{"formula": "monoclinic PdNi₃Ag₃O₈", "sg": "C2/m", "xc": "r²SCAN+U", "mean atomic volume [Å³ per atom]": 12.3}
{"formula": "orthorhombic SnGa₅", "sg": "Cmmm", "xc": "DFT-r2SCAN", "mean atomic volume [Å³ per atom]": 19.7}
{"formula": "FeRh2Al8", "sg": "Immm", "xc": "DFT-r2SCAN", "mean atomic volume [Å³ per atom]": 14.6}
{"formula": "tetragonal SnAgLa₂", "sg": "P4/mmm", "xc": "DFT-r2SCAN", "mean atomic volume [Å³ per atom]": 29.6}
{"formula": "Pd4AgBi", "sg": "C2/m", "xc": "DFT-r2SCAN", "mean atomic volume [Å³ per atom]": 16.8}
{"formula": "CaLaRu2Si4", "sg": "Pm", "xc": "DFT-r2SCAN", "mean atomic volume [Å³ per atom]": 18.6}
{"formula": "tetragonal NH₄TcO₄", "sg": "I4₁/a", "xc": "r²SCAN+rVV10", "mean atomic volume [Å³ per atom]": 10.5, "experiment": "volume = 11.05 Å³/atom (diffraction)"}
{"formula": "orthorhombic NaFr₃Cl₄", "sg": "Amm2", "xc": "r²SCAN+rVV10", "mean atomic volume [Å³ per atom]": 37.5}